Simulation summary

compound  symmetry  system  experiment  theory  remark  K_0 [GPa]
MnFePt6  Fm-3m, No. 225  -  -  r2SCAN  -  236
Ca3SbN  Pm-3m, No. 221  -  -  SevenNet-l3i5 (machine-learned potential)  -  53
BeSO4  I-4, No. 82  -  -  MACE-MPA-0 (machine-learned potential)  -  30
ordered Cs0.5Rb0.5H  P4/mmm, No. 123  -  -  PET-OMat-S (machine-learned potential)  -  12
ErCoMnSi2  I-4m2, No. 119  -  -  SevenNet-0 (machine-learned potential)  not the ground state  136
MnRuPtNi5  Immm  -  -  PET-OMat-S (machine-learned potential)  -  185
Zr5Al2C3  R-3m, No. 166  -  -  PET-MAD-S 1.6 (machine-learned potential)  -  128
LaZn3B  Pm-3m, No. 221  pressure: 4 GPa  -  PET-OMat-S (machine-learned potential)  -  85
CoIrRu2CuAl5  Pm  -  -  SevenNet-0 (machine-learned potential)  -  177
Ge5C3  P-43m, No. 215  -  -  LDA  -  143
ScAlO3  R3c, No. 161  -  ScAlO3 (Pnma): bulk modulus 218 GPa (isothermal equation of state from diffraction to 5.2 GPa)  SevenNet-0 (machine-learned potential)  -  184
Hf5InN6  C2/m, No. 12  -  -  MACE-MPA-0 (machine-learned potential)  -  250
cubic PbZrO3  Pm-3m, No. 221  -  PbZrO3 (orthorhombic perovskite, Pbam): bulk modulus 154 GPa  r2SCAN  -  171
InGaAl2O6  Cm, No. 8  -  -  PBEsol  -  163
RbBr2F  P4/mmm, No. 123  -  -  PET-MAD-S 1.6 (machine-learned potential)  -  21
Ta  Im-3m  -  bulk modulus 192 GPa (bcc)  PBEsol  -  211
ordered In0.5Sc0.5N  Cm, No. 8  -  -  PBEsol  -  136
GaAl3Sb2As2  R3m, No. 160  -  -  PET-OMAD-S (machine-learned potential)  -  56
Ga6Al2P7As  P3m1  -  -  GFN1-xTB (tight binding)  -  68
AgGeAs  P42/mmc, No. 131  -  -  PET-OMAD-S (machine-learned potential)  -  67
B3N2As  P63/mmc, No. 194  -  -  rVV10  -  90
Ca2Nb2O7  Cmc21  -  -  SevenNet-l3i5 (machine-learned potential)  -  100
InGaSb2  P3m1  -  -  LDA  -  50
Mg2ZrSiO6  R3  -  -  SevenNet-0+D3(BJ) (machine-learned potential)  -  146